Computed values

## alpha-PbO2-type SnO2 (Pbcn)
HSE06@PBE results
calculated bandgap: 2.73 eV
experiment: SnO2 (Pbcn): band gap = 3.74 eV (film, optical transmission)

## H$_2$PbMoO$_6$ (R-3, rhombohedral)
HSE06@PBE results
calculated bandgap: 2.03 eV

## Ca$_3$MgF$_8$ (Cmmm, orthorhombic)
revPBE+D3(BJ) results
calculated bandgap: 6.80 eV

## Si$_7$Ge$_4$Sn$_3$ (Cm, monoclinic)
MS2 results
calculated bandgap: 0.67 eV

## PtAg$_6$CuAl$_8$ (Pmmm, orthorhombic)
r²SCAN results
calculated bandgap: 0.00 eV

## PdCo (R-3m, rhombohedral)
optB86b-vdW results
remark: not the ground state
calculated bandgap: 0.00 eV
experiment: Pd0.5Co0.5 (alloy): band gap = 0 eV (metallic, no gap)

## carbon, nanosheet
SCAN results
calculated bandgap: 0.00 eV

## Li$_2$NbSbO$_6$ (R3, rhombohedral)
PBE0@PBE results
calculated bandgap: 5.38 eV

## GaAlAsSb (P3m1, trigonal), +1% [1-100] uniaxial strain
GGA-PBEsol results
calculated bandgap: 0.00 eV

## Pb$_2$ZrSnO$_6$ (Pmm2, orthorhombic)
HSE06@PBE results
calculated bandgap: 3.43 eV

## colquiriite LiCAF
r2SCAN+D4 results
calculated bandgap: 8.47 eV
experiment: band gap = 12.65 eV (single crystal, synchrotron VUV reflection and luminescence excitation spectra)

## yttrium monohydride, nanosheet
r²SCAN results
calculated bandgap: 0.00 eV